First-principles data

Calculations on antifluorite potassium hexabromoosmate with HSEsol yield a largest local magnetic moment (spin contribution) of 1.279 Bohr magnetons.
Calculations on ordered InP₀.₅As₀.₅ [P-4m2, #115] (at 2 GPa) with GFN1-xTB (tight binding) yield a lowest zone-center optical phonon frequency (negative if imaginary) of 13.06 cm⁻¹.
With PBEsol, we obtain for silver cadmium nitride (AgCdN) [P6₃/mmc, #194] a lowest zone-center optical phonon frequency (negative if imaginary) of -140.8 cm⁻¹.
Calculations on Br₂MnO₂Ti [Pmm2, #25] (+1% uniaxial strain along [100]) with LDA yield a volume of 18 A^3/atom.
As measured, unstrained TiO2 (tetragonal) has a band gap of 3.1 eV. Calculations on titanium dioxide (TiO₂) [P4₂/nmc, #137] (on the lattice of ZrO2) with GW (G₀W₀@PBE) yield a calculated energy band gap of 2.9 eV.
Calculations on hafnium vanadium oxide (HfVO₄) [P-4m2, #115] (on the lattice of HfSnO4) with r2SCAN yield a net spin moment of 0.2 Bohr magnetons per atom.
Calculations on ordered In₀.₅Al₀.₅N [I-42d, #122] with PBEsol+D3(BJ) (remark: doubtful: it includes the strain energy of another functional's geometry) yield an energy relative to the Cm phase of -66.72 meV atom⁻¹.
Calculations on Au₃Cu₂Ag₃ intermetallic [P-4m2, #115] (-3% biaxial strain in the (001) plane) with PBE yield a calculated energy band gap of 0.0 eV.
Calculations on gold copper bromide (AuCu₂Br₃) [P3m1, #156] with LDA (remark: doubtful: the gap is so narrow that the bands may be crossed or inverted) yield a calculated Eg (direct) of 0.059 eV.
In experiments on RbNiCl3 (P63/mmc), the ordered moment is 1.5 μB (hexagonal, for Ni, 4.2 K). With PBE0, we obtain for RbNiCl3 [P63/mmc] a largest local magnetic moment (spin contribution) of 1.645 Bohr magnetons.
When CFKO3Sr (P-6m2) is measured, the optical gap is 6.36 eV (single crystal, UV transmission cut-off wavelength). Calculations on CFKO₃Sr [P-6m2, #187] with HSE06@PBE yield a calculated energy band gap of 5.8 eV.
With LDA, we obtain for Ge₃Si₂Sn [Imm2, #44] a lowest zone-center optical phonon frequency (negative if imaginary) of 62.53 cm⁻¹.
With PBEsol, we obtain for ordered Sn₀.₅Si₀.₅O₂ [P-42₁m, #113] a bulk modulus B0 of 228 GPa.
With PBEsol, we obtain for zirconium tin oxide (ZrSnO₄) [Cmmm, #65] (-3% biaxial strain in the (010) plane, other dimensions held) an elastic strain energy of 45.08 meV atom⁻¹.
Calculations on yttrium gallium aluminum nitride (YGaAl₆N₈) [C2/m, #12] with MACE-MPA-0 (machine-learned potential) yield a volume of 10 A^3/atom.
Calculations on ordered Ta₀.₅Nb₀.₅N [Imm2, #44] (+3% biaxial strain in the (001) plane) with rev-vdW-DF2 yield a calculated Eg (direct) of 0.382 eV.
Calculations on ordered NiGe₀.₅Si₀.₅ [P4/mmm, #123] with r2SCAN yield a density of states within about 0.2 eV of the Fermi energy of 0.544 states/eV per atom and an average vF of 5.299 10⁵ m/s.
Calculations on WMoO6 [P4mm] (at 1.5 GPa) with SevenNet-0 (machine-learned potential) (remark: without LO-TO splitting) yield a highest-frequency Γ mode without LO–TO splitting of 932 cm⁻¹.
Calculations on hafnium titanium niobium silicide (HfTi₂NbSi₈) [Pm, #6] with rVV10 (remark: doubtful: it includes the strain energy of another functional's geometry) yield a formation energy of -0.4 eV atom⁻¹.
With GLLB-SC, we obtain for Hf₂O₈SiZr [Cm, #8] (at 10 GPa) a harmonic mean of the directional hole effective masses of 2.829 m₀.
Calculations on a free-standing 2D crystal of chromium thiophosphate (CrPS₄) (+1% biaxial strain in its plane) with PBE yield a net spin moment of 0.5 Bohr magnetons per atom.
With PBE, we obtain for a free-standing 2D crystal of Hf₂S₃Se₄Sn₂Te (+2% biaxial strain in its plane) a ⟨dNN⟩ of 2.595 angstrom, an out-of-plane distance between the outermost atoms of 3.344 angstrom, a minimum distance from Hf to its nearest neighbors of 2.441 angstrom and a longest Hf–neighbour distance in the first coordination sphere of 3.014 angstrom.
With PBE+U, we obtain for Ba4Pb3CrO12 [P2/m] a formation energy of -2.2 eV atom⁻¹.
With PBEsol, we obtain for La₂LiNaO₁₂Ti₄ [P1, #1] an a-axis length of 5.393 angstrom, a cell parameter along the b axis of 5.393 angstrom, a c-axis lattice parameter of 7.831 angstrom, a D_calc of 5.040 g/cm3 and a ⟨dNN⟩ of 1.979 angstrom.